DFT results

Crystal, Symmetry, Theory, Remark, ΔH_f [eV atom⁻¹], measured
UNiSn5, P4/mmm, DFT-r2SCAN, -, -0.1, -
GaN5Sc2Y2, "R-3m, rhombohedral", DFT-HSE06, doubtful: it includes the strain energy of another functional's geometry, -1.5, -
InGaAl4N2As4, C2/m, vdW-DF-cx, doubtful: it includes the strain energy of another functional's geometry, -0.3, -
LaScO, P4/nmm, DFT (LDA), doubtful: it includes the strain energy of another functional's geometry, -1.8, -
Ag2BaGeSe2Te2, "Fmm2, orthorhombic", DFT-HSE06, -, -0.7, -
Cu7Ni5, "P3m1, trigonal", SOGGA, doubtful: it includes the strain energy of another functional's geometry, 0.0, -
Ge2NiPtSc, "I-4m2, tetragonal", SevenNet-0 (machine-learned potential), -, -0.7, -
Al3As6Ga2In, "R3, rhombohedral", DFT-PBEsol, -, -0.3, -
CoFeTaTi, "F-43m, cubic", DFT-PBEsol, -, -0.3, -
ordered Hf0.25Zr0.75O2, "P1, triclinic", MACE-MPA-0 (machine-learned potential), -, -3.6, -
cubic PbVO3, Pm-3m, DFT-PBEsol, -, -1.9, -
Na2TlInBr4, Imma, DFT (LDA), doubtful: it includes the strain energy of another functional's geometry, -1.4, -
ordered Cd0.75Hg0.25Se0.25S0.75, "P1, triclinic", MACE-MPA-0 (machine-learned potential), -, -0.5, -
TaRhCoPt, Pmmm, SevenNet-0 (machine-learned potential), -, -0.5, -
Ag2Cl5In, "Cmcm, orthorhombic", SevenNet-0 (machine-learned potential), -, -0.8, -
MoNbS4, "Pmmn, orthorhombic", HSE06+D3(BJ), doubtful: it includes the strain energy of another functional's geometry, -1.1, -
Al5AsIn2P6, "R3m, rhombohedral", r²SCAN+rVV10, doubtful: it includes the strain energy of another functional's geometry, -0.6, -
Ag3POSe3, Cm, DFT-HSE06, doubtful: it includes the strain energy of another functional's geometry, -0.4, -
Ga5P3Se3, "Pmm2, orthorhombic", DFT-r2SCAN, -, -0.6, -
GePb2, P-3m1, DFT-PBEsol, -, 0.2, -
CuFeO3SeSr2, "P4/nmm, tetragonal", DFT (LDA), doubtful: it includes the strain energy of another functional's geometry, -2.0, -
GaBi, Pm-3m, DFT-HSE06, doubtful: it includes the strain energy of another functional's geometry, 0.2, -
Sr2ZnBN3, P4/mmm, MACE-MPA-0 (machine-learned potential), -, -0.6, -
HgS2SeZn2, "P3m1, trigonal", MACE-MPA-0 (machine-learned potential), -, -0.5, -
ordered Ta0.5Nb0.5C, "P-6m2, hexagonal", PET-OMAD-S (machine-learned potential), -, -0.6, -
Mn5Au, Cmmm, DFT-PBEsol, -, 0.1, -
HfNi3, "Pmmn, orthorhombic", SevenNet-l3i5 (machine-learned potential), -, -0.5, HfNi3 (P63/mmc): formation enthalpy = -200 kJ/mol
ordered OsAl1.5Ga0.5, "C2, monoclinic", AM05, -, -0.5, -
AgF6KLi, "P-31c, trigonal", DFT (LDA), doubtful: it includes the strain energy of another functional's geometry, -2.0, -
CoMn2Si, "F-43m, cubic", rSCAN, -, -0.2, -
ScGa2AlN4, I-4, SCAN, doubtful: it includes the strain energy of another functional's geometry, -1.1, -
Mo2TaTiW2, "I4/mmm, tetragonal", DFT-HSE06, -, -0.1, -